1. YSc2InN4 [P4mm, tetragonal]: MS0 electron band mass 0.32 m_e
2. Zr3Zn [Pmmm, orthorhombic]: r²SCAN-L formation energy -0.09 eV atom⁻¹
3. L21 NbCo2Al, biaxially strained by +1.6% in the (001) plane: rSCAN net magnetization 0.50 μB per atom [observed: unstrained NbCo2Al (Fm-3m): saturation moment per atom = 0.338 μB (at 4.2 or 5 K)]
4. YRh2B2 [Fddd, orthorhombic], at the lattice parameters of CaRh2B2: DFT-PBEsol theoretical electronic band gap 0.00 eV
5. Sr2RuGa [R3m, rhombohedral], at 3 GPa: DFT-HSE06 average volume per atom 29.9 Å3/atom
6. SC16 GaAs [Pa-3]: CHGNet 0.3.0+D3(BJ) (machine-learned potential) (remark: without LO-TO splitting) highest-frequency Γ mode without LO–TO splitting 196 cm^-1 [observed: GaAs (F-43m): highest zone-centre phonon = 268.2 cm⁻¹ (far-infrared ellipsometry)]
7. SrClBr [P4/nmm, tetragonal]: DFT (LDA) average volume per atom 28.6 Å3/atom
8. Ba2HgCu [R3m, rhombohedral]: MACE-MPA-0 (machine-learned potential) isotropic shear modulus μ (Hill approximation) 4.77 GPa, VRH-averaged elastic modulus E 12.35 GPa, C11 21.88 GPa, C12 9.68 GPa, C13 4.57 GPa, C33 13.10 GPa
9. YGaAl3N5 [Imm2, orthorhombic], at the lattice parameters of InGaAl3N5: DFT (LDA) theoretical direct band gap 2.106 eV
10. Cs3KMoWO8 [P3m1]: rSCAN (remark: doubtful: it includes the strain energy of another functional's geometry) formation energy -2.33 eV atom⁻¹
11. zinc-blende Si0.5Ge0.5, +3.6% equibiaxial strain in (111), other strain components zero: DFT-PBEsol strain energy per atom 32.63 meV per atom, mean in-plane stress (negative in compression) 6.289 GPa
12. GeSi3 [P-4m2], +4.5% shear strain between [100] and [001]: DFT-PBEsol strain energy per atom 9.297 meV per atom, shear stress component 3.143 GPa